Computed values

Al4 Rh3 Ru1 [Pmmm, #47]
functional: OFR2
electronic density of states near the Fermi level (within about 0.2 eV): 0.171 states/eV per atom

Al1 H6 K2 Li1 [Fm3̄m, #225], (001)-plane biaxial strain: +1.6%, cell clamped out of plane
functional: TASK
theoretical electronic band gap: 4.9 eV

Cl6 Fr2 Mn1 [Fm3̄m, #225]
functional: HISS
maximum spin magnetic moment on a single atom: 3.341 μB

MnCo2In3 [P4/mmm]
functional: DFT-PBEsol
magnetic moment: 0.4 μB per atom

Td-WSe₂
functional: optB88-vdW
ΔHf: -0.5 eV atom⁻¹
measured: WSe2 (P63/mmc): formation enthalpy -185.3 kJ/mol, or -0.6402 eV/atom (298 K)

Ca3 O9 Sc4 [R3, #146]
functional: MACE-MPA-0 (machine-learned potential)
elastic modulus C44: 32.58 GPa
Poisson's ratio (Voigt–Reuss–Hill average): 0.310
polycrystalline longitudinal sound velocity: 7.574 km s⁻¹
aggregate shear-wave velocity VS: 3.974 km s⁻¹
Debye temperature from elastic constants: 558.6 K

AlB2-type TiB₂, ε_[112̄0] = -0.75%, uniaxial
functional: hybrid DFT (HSE06)
softest optical mode frequency at q = 0 (negative if unstable): 538.4 1/cm

SrCuBr4 [I4/mcm]
functional: DFT-PBEsol
remark: doubtful
G_Hill: 4.00 GPa
Young's modulus E in the Hill approximation: 11.52 GPa
elastic modulus C11: 46.87 GPa
elastic modulus C12: 24.74 GPa
elastic modulus C13: 26.18 GPa
elastic modulus C33: 47.97 GPa

Ga6Se5S [P3m1], at 3 GPa
functional: evGW@r²SCAN
theoretical electronic band gap: 1.9 eV

Ca2BiBr [R-3m], -1% uniaxial strain along [0001]
functional: hybrid DFT (HSE06)
theoretical electronic band gap: 1.2 eV

Cu2GaAlO4 [Pmma]
functional: r²SCAN+D3(BJ)-ATM
remark: doubtful
hole effective mass (harmonic mean over directions): 2.044 m0

Pb1 Se2 [Pa3̄, #205]
functional: DFT (r2SCAN)
softest optical mode frequency at q = 0 (negative if unstable): 17.73 1/cm